Simulation summary

Within PBEsol, BeCuGaTe3 in Cc is found to have a directional harmonic mean hole mass ⟨1/mh*⟩⁻¹ of 0.220 m_e.

Within rVV10, Mg4Se2I3Br in Cm is found to have a directional harmonic mean hole mass ⟨1/mh*⟩⁻¹ of 0.555 m_e, an isotropic shear modulus μ (Hill approximation) of 14.19 GPa, an isotropic Young's modulus in the Voigt–Reuss–Hill (VRH) scheme of 36.20 GPa and a Voigt-Reuss-Hill Poisson ratio ν_VRH of 0.275.

Na3Ag3Bi2 in R-3m was studied in r2SCAN, where its directional harmonic mean hole mass ⟨1/mh*⟩⁻¹ equals 0.226 m_e and its optical transition energy (median) equals 1.951 eV.

Within r2SCAN+D3(BJ), C6H2F4O2 in P21/c (at 3 GPa) is found to have a directional harmonic mean hole mass ⟨1/mh*⟩⁻¹ of 5.195 m_e.

Within PBEsol, WPbO4 in P213 (with the lattice vectors of WSnO4) is found to have a directional harmonic mean hole mass ⟨1/mh*⟩⁻¹ of 4.337 m_e.

chalcopyrite MgSiP2 in I-42d (-4.5% uniaxial strain along [110]) was studied in MS-B86bl, where its directional harmonic mean hole mass ⟨1/mh*⟩⁻¹ equals 0.475 m_e.

LiCdBN2 in I-4m2 (on the lattice of LiMgBN2) was studied in PBEsol, where its directional harmonic mean hole mass ⟨1/mh*⟩⁻¹ equals 0.855 m_e, its elastic constant C11 equals 128.9 GPa, its elastic constant C12 equals 153.6 GPa, its elastic constant C13 equals 148.0 GPa and its elastic constant C33 equals 207.4 GPa.

Within TASK, CaLi2SiTe4 in I-42m is found to have a directional harmonic mean hole mass ⟨1/mh*⟩⁻¹ of 0.413 m_e.

Within r2SCAN+D3(BJ), C5H4O3 in P21/c (at 8 GPa) (remark: doubtful: the cell isn't fully relaxed) is found to have a directional harmonic mean hole mass ⟨1/mh*⟩⁻¹ of 2.811 m_e.

Within PBEsol, GdHgAsO in P4/nmm (remark: doubtful: the gap is so narrow that the bands may be inverted) is found to have a directional harmonic mean hole mass ⟨1/mh*⟩⁻¹ of 0.148 m_e.

Within vdW-DF, LiGaSnSe4 in I-4 is found to have a directional harmonic mean hole mass ⟨1/mh*⟩⁻¹ of 0.487 m_e.

C2H12F6N6Ti in C2/m ((001) plane strained biaxially by +2.4%, remaining dimensions unchanged) was studied in r2SCAN+D3(BJ) (remark: doubtful), where its directional harmonic mean hole mass ⟨1/mh*⟩⁻¹ equals 2.406 m_e.

LiH3O2 in C2/m ((001) in-plane biaxial strain of -1.5%) was studied in r2SCAN+D4, where its directional harmonic mean hole mass ⟨1/mh*⟩⁻¹ equals 3.264 m_e.

Within LDA, C16H10ZnN4O2 in P-1 is found to have a directional harmonic mean hole mass ⟨1/mh*⟩⁻¹ of 2.659 m_e.

C18H16N2O4 in P-1 (-3% biaxial strain in the (100) plane) was studied in r2SCAN (remark: doubtful), where its directional harmonic mean hole mass ⟨1/mh*⟩⁻¹ equals 4.848 m_e.

Within HSE06+D3, Te2Se in P63mc (remark: doubtful) is found to have a directional harmonic mean hole mass ⟨1/mh*⟩⁻¹ of 0.303 m_e.

Pb4Zn2Se5Te in P3m1 was studied in r2SCAN, where its directional harmonic mean hole mass ⟨1/mh*⟩⁻¹ equals 0.714 m_e.

C7H4Br2O in P21/m ((010) plane strained biaxially by +3%, remaining dimensions unchanged) was studied in rVV10, where its directional harmonic mean hole mass ⟨1/mh*⟩⁻¹ equals 1.371 m_e, its strain energy equals 2.434 meV atom⁻¹ and its mean in-plane stress (negative in compression) equals 0.905 GPa.

Within PBEsol, BaPb2Te3 in P-3m1 (+1% biaxial strain in the (0001) plane, other dimensions held) is found to have a directional harmonic mean hole mass ⟨1/mh*⟩⁻¹ of 0.281 m_e, an optical transition energy (median) of 2.759 eV, a strain energy of 1.745 meV atom⁻¹ and a mean in-plane stress (negative in compression) of 0.820 GPa.

Within SCAN, Cs2SCl2Br4 in I4/mmm (remark: doubtful) is found to have a directional harmonic mean hole mass ⟨1/mh*⟩⁻¹ of 1.058 m_e.

Within rVV10, C5H8Cl8V2O5 in P21/c is found to have a directional harmonic mean hole mass ⟨1/mh*⟩⁻¹ of 5.778 m_e, an isotropic shear modulus μ (Hill approximation) of 5.14 GPa, an isotropic Young's modulus in the Voigt–Reuss–Hill (VRH) scheme of 13.67 GPa and a Voigt-Reuss-Hill Poisson ratio ν_VRH of 0.331.

Within r2SCAN+D3(BJ), C7H6FN3O4S2 in P1 (remark: doubtful) is found to have a directional harmonic mean hole mass ⟨1/mh*⟩⁻¹ of 5.286 m_e.

Within r2SCAN, MgCdHg2Te4 in I-42m is found to have a directional harmonic mean hole mass ⟨1/mh*⟩⁻¹ of 0.161 m_e, an isotropic shear modulus μ (Hill approximation) of 13.78 GPa, an isotropic Young's modulus in the Voigt–Reuss–Hill (VRH) scheme of 37.04 GPa, an elastic constant C11 of 50.60 GPa and an elastic constant C12 of 34.37 GPa.

2H-WSe2 (sheared by +3.38% between the [11-20] and [1-100] axes) was studied in rev-vdW-DF2, where its directional harmonic mean hole mass ⟨1/mh*⟩⁻¹ equals 0.894 m_e, its strain energy equals 5.639 meV atom⁻¹ and its shearing stress (τ) equals 2.588 GPa. In the lab, WSe2 (monolayer, P63/mmc) shows a hole mass of 0.45 m_e (monolayer, temperature dependence of Shubnikov-de Haas oscillation amplitude).

C3H12AlN in R3m (at 3 GPa) was studied in SCAN+rVV10 (remark: doubtful), where its directional harmonic mean hole mass ⟨1/mh*⟩⁻¹ equals 2.225 m_e.

C5H5NO3S in P21/c (at 2 GPa) was studied in LDA (remark: doubtful), where its directional harmonic mean hole mass ⟨1/mh*⟩⁻¹ equals 8.147 m_e.

HfSnS4 in P-3m1 was studied in r2SCAN, where its directional harmonic mean hole mass ⟨1/mh*⟩⁻¹ equals 1.090 m_e.

Cd6TiO8 in Fm-3m (at 6 GPa) was studied in MGGAC, where its directional harmonic mean hole mass ⟨1/mh*⟩⁻¹ equals 0.862 m_e.

MgCd4Zn3S8 in P3m1 (under uniaxial strain of +1.6% in the [0001] direction) was studied in PBEsol, where its directional harmonic mean hole mass ⟨1/mh*⟩⁻¹ equals 0.461 m_e, its strain energy equals 1.431 meV atom⁻¹ and its uniaxial stress (tension positive) equals 1.399 GPa.

Within BLYP, MgScAlHfO6 in R3 is found to have a directional harmonic mean hole mass ⟨1/mh*⟩⁻¹ of 1.506 m_e.

BiAlB2O6 in C2 (sheared by +3.38% between the [100] and [010] axes) was studied in LDA (remark: doubtful), where its directional harmonic mean hole mass ⟨1/mh*⟩⁻¹ equals 1.944 m_e.

CuNbO3 in R-3 was studied in LDA (remark: doubtful), where its directional harmonic mean hole mass ⟨1/mh*⟩⁻¹ equals 3.274 m_e.